crystal; symmetry; method; remark; V/N [Å^3/atom]; experiment
Cu8Li3Zn3; C2/m; PBEsol; -; 11.9; -
rhombohedral Ir3 Nb1; R3̄m; r²SCAN; -; 14.8; Ir3 Nb1 (Pm-3m): volume 14.72 Å³/atom (diffraction)
monoclinic S1 Se3 Sr6 Te2; C2/m; SG4; -; 31.4; -
Y4ZnGa3; Imm2; PBEsol; -; 23.1; -
rhombohedral As1 In5 N1 P3; R3m; r²SCAN; -; 24.1; -
tetragonal O1 Zr2; P4₂/mnm; r²SCAN; -; 16.0; -
monoclinic ordered CuSe₀.₅S₀.₅; P2₁; PBEsol; -; 17.4; -
monoclinic C2 Mn3 Pt1 V2; Cm; r²SCAN; doubtful; 11.2; -
orthorhombic Bi4 Co2 Hf3 Sc5 Zr4; Amm2; r²SCAN; -; 21.9; -
orthorhombic Ag1 Cu1 Ni2 Sn2; Amm2; PBEsol; -; 17.0; -
trigonal Cs2 I6 Th1; P3̄m1; r²SCAN; -; 49.5; -
monoclinic Al1 Ca2 Ga3 Mg10; C2; HSE06; -; 23.5; -
tetragonal ordered Al₀.₇₅Ga₀.₂₅N; I4̄2m; BLYP+D3(BJ); -; 10.8; -
monoclinic Cd1 S5 Se1 Zn5; P2; PET-OMAD-S (machine-learned potential); -; 20.6; -
ZrTa3Ga2; Fmm2; PBEsol; -; 17.2; -
tetragonal Al4 Co3 Fe1 Mn4; I4mm; N12; -; 11.2; -
GdCuCd; P-62m; r²SCAN; -; 21.1; -
orthorhombic Ir1 Rh3 Ru2 Zr2; Fmmm; MACE-MPA-0 (machine-learned potential); -; 15.7; -
CaMg3F8; Pm-3m; r²SCAN; -; 10.8; -
orthorhombic In1 La1 Mg1 Zn2; F222; PBEsol; -; 21.9; -
hexagonal K1 Li1 S1; P6₃/mmc; BEEF-vdW; -; 23.5; -
orthorhombic Au2 Ti1 Zn2; Cmcm; r²SCAN+SOC; -; 15.8; -
Hf6GeAs2; P-62m; PET-OMat-S (machine-learned potential); -; 19.4; -
trigonal O6 Sr1 Ta2; P3̄1m; r²SCAN+D3(BJ)-ATM; -; 14.3; O6 Sr1 Ta2 (Pnma): volume 13.12 Å³/atom (diffraction)
monoclinic Mn2 Nb1 Ni1 Ta2; C2/m; PET-OMat-S (machine-learned potential); -; 14.5; -
CdZn3S4; Cm; PET-MAD-S 1.6 (machine-learned potential); -; 21.0; -
A15 Ta₃Sn; -; MACE-MPA-0 (machine-learned potential); -; 18.6; volume 18.36 Å³/atom (diffraction)
orthorhombic Al3 Ni2 Si1 Ta1 Ti1; Pmm2; MACE-MPA-0 (machine-learned potential); -; 14.1; -
tetragonal Cu1 Ge2 Pd1 Sr1; I4̄m2; r²SCAN; -; 19.2; -
Mg4GaPb; P4/mmm; PBEsol; -; 24.4; -
NiPtCu6; P4/mmm; PET-OMat-S (machine-learned potential); -; 12.2; -
orthorhombic Ag3 Hf3 Hg1 Mg2 Ti3; Cmm2; PBEsol; -; 18.7; -